DFT results

Formula, Space group, Case, Theory, Remark, Result, measured
trigonal Pt1 Se2 Ta1 Te2, P3̄m1, "neutral Se vacancy, 24-atom supercell", HSE12s, -, DOS within ~0.4 eV of EF 0.403 states/eV per atom, -
monoclinic beryllium zinc telluride (BeZnTe₂), Cm, "neutral Zn vacancy (site 1 of 2), 32-atom supercell", r²SCAN, -, calculated largest Eg near the Fermi energy 2.315 eV; calculated highest occupied to lowest unoccupied eigenvalue gap 0.000 eV, -
tetragonal Ir-Pt compound Ir₅Pt, P4/mmm, "(101) surface plane, 10.6 Å thick film", r²SCAN, -, mean nearest-neighbour distance 2.627 angstrom; film thickness (nucleus to nucleus) 9.404 angstrom; minimum distance between any two atoms 2.583 angstrom, -
Ti5Al11, P4mm, "neutral Ti vacancy (site 4 of 5), 32-atom cell", r²SCAN, -, mean outward relaxation of the nearest neighbours around the defect -0.021 angstrom; maximum change in position of a host atom 0.055 angstrom, -
tetragonal Zr-Pt-Ga compound Zr₄PtGa, I422, "(100) surface plane, 6.7 Å thick film", rev-vdW-DF2, doubtful: it includes the strain energy of another functional's geometry, γ_surf 2.01 J/m², -
tetragonal Ag-Cu-Zn compound Ag₄CuZn₅, P4/mmm, "(110) surface plane, 8.3 Å thick film", r²SCAN, doubtful, DOS within ~0.2 eV of EF 0.207 states/eV per atom, -
LaOH, F-43m, "(110) surface, 7.9 Å film", HSE12s, -, calculated minimum direct energy gap 4.324 eV, -
tetragonal Ba-Y-Pt compound BaYPt₂, P4/mmm, "(110) surface plane, 10.1 Å thick film", DFT-LDA, doubtful: it includes the strain energy of another functional's geometry, γ_surf 0.95 J/m², -
tetragonal Ti-Ni-Pd compound Ti₂Ni₅Pd, I4/mmm, -, MACE-MPA-0 (machine-learned potential), -, "speed of sound (shear waves, polycrystal) 3.346 km/s; elastic-constant Debye temperature TD 480.0 K", -
tetragonal barium platinum silicide (BaPt₄Si₄), I4/m, -, MACE-MPA-0 (machine-learned potential), -, lowest zone-center optical phonon frequency (negative if imaginary) 38.99 cm^-1, -
orthorhombic iron nickel boride (Fe₃NiB₄), Imm2, -, GGA-PBEsol, -, unit-cell parameter a 2.912 angstrom; length of lattice vector b 2.912 angstrom; c lattice constant 14.66 angstrom; D_calc 7.198 g/cm3; mean nearest-neighbour distance 1.948 angstrom; avg. distance from Ni to its 7 NNs 2.125 angstrom, -
tetragonal Ca-Mg-Y compound CaMgY₂, P4mm, "Zr-for-Ca substitution, sublattice concentration 1/8", GGA-PBEsol, -, DOS within ~0.4 eV of EF 1.272 states/eV per atom, -
RbCl2, I4/mmm, "neutral Rb vacancy, 30-atom cell", DD-RSH-CAM, -, calculated largest Eg near the Fermi energy 3.667 eV; total magnetic moment per cell 1 Bohr magnetons; maximum spin magnetic moment on a single atom 0.114 Bohr magnetons, -
tetragonal Zr-Pd-Ag compound ZrPd₅Ag₂, I4/mmm, "(100) surface plane, 10.1 Å thick film", EV93, -, workfunction 3.84 eV, -
tetragonal B1 Co2 Ge1 Y1, I4mm, "(100) surface plane, 3.7 Å thick film", r²SCAN, -, workfunction 3.91 eV, -
tetragonal Ca-Mg-La compound CaMgLa₂, P4/mmm, "(110) surface plane, 5.7 Å thick film", GGA-PBEsol, -, γ_surf 0.68 J/m², -
monoclinic Ag1 Bi2 F1 S3, P2₁/m, "(010) surface plane, 9.8 Å thick film", r2SCAN+D4, -, valence band maximum below the vacuum level 4.96 eV, -
monoclinic Hf1 Se1 Te1, Cm, "Sb-for-Te substitution (site 4 of 5), sublattice concentration 1/10", rVV10, -, energy of substitution 1.34 eV, -
monoclinic lanthanum aluminum oxide (LaAl₃O₆), C2/c, "Hf-for-La substitution, sublattice concentration 1/4", HSE, -, "unit-cell parameter a 10.63 angstrom; length of lattice vector b 8.927 angstrom; c lattice constant 6.125 angstrom; doped-site bond distance d_avg, averaged over the 8 nearest neighbours 2.435 angstrom; relative change in mean atomic volume -2.063 %", -
hafnium titanium telluride (Hf₂TiTe₆), -, "neutral Hf vacancy in a sheet, 27-atom supercell", rev-vdW-DF2, doubtful, DOS within ~0.4 eV of EF 0.459 states/eV per atom, -
hexagonal scandium zirconium tin carbide (ScZrSnC), P6̄m2, "neutral Sn self-interstitial, 32-site supercell, all Δμ = 0 relative to the elemental phases", revTPSS, doubtful: it includes the strain energy of another functional's geometry, ΔEf 3.77 eV, -
orthorhombic N2 O1 Ta1 Y1, Pmc2₁, "(110) surface plane, 9.0 Å thick film", HISS, -, calculated band gap 3.27 eV, "bulk N2 O1 Ta1 Y1 (alloy, Pnma): band gap 2.1 eV (diffuse reflectance)"
rhombohedral Fe-Pd compound FePd₃, R3̄m, -, MS-PBEl, -, calculated band gap 0.00 eV, "FePd3 (Pm-3m): band gap 0 eV (a metal, no gap)"
tetragonal Y-Rh-Zn compound YRh₂Zn₂, P4/mbm, "(101) surface plane, 11.2 Å thick film", r2SCAN+D3(BJ)-ATM, -, workfunction 3.37 eV, -
tetragonal Mg-In-Sn-Bi compound MgInSnBi, P4mm, "(110) surface plane, 9.7 Å thick film", GGA-PBEsol, doubtful, DOS within ~0.2 eV of EF 0.465 states/eV per atom, -
monoclinic Ca-In-Bi compound Ca₂In₂Bi₃, C2/m, "(001) surface plane, 10.5 Å thick film", HSE, -, workfunction 3.92 eV, -
Al3BN2P2, P3m1, -, GGA-PBEsol, -, lowest zone-center optical phonon frequency (negative if imaginary) 86.41 cm^-1, -
VMoIr6, P-6m2, "Cu substituting for Ir (site 2 of 2), 16.7% Cu", r²SCAN, -, "unit-cell parameter a 5.427 angstrom; c lattice constant 4.335 angstrom; doped-site bond distance d_avg, averaged over the 12 nearest neighbours 2.684 angstrom; relative change in mean atomic volume -1.617 %", -
orthorhombic K2 Ni4 Se3 Te1, Amm2, -, MS1, doubtful: it includes the strain energy of another functional's geometry, mixing enthalpy with respect to I4/mmm KNi₂Te₂ and I4/mmm KNi₂Se₂ -13.39 meV per atom, -
trigonal Ru-Rh compound RuRh₂, P3̄m1, "neutral Ru vacancy, 27-atom supercell", r²SCAN, -, DOS within ~0.4 eV of EF 1.126 states/eV per atom, -
trigonal B1 N2 Sc1, P3m1, "(112̄0) surface plane, 6.1 Å thick film", MACE-MPA-0 (machine-learned potential), -, γ_surf -0.51 J/m², -
Mg4La2PtCu, Amm2, "(010) surface, 4.3 Å film", mBEEF, -, workfunction 2.89 eV, -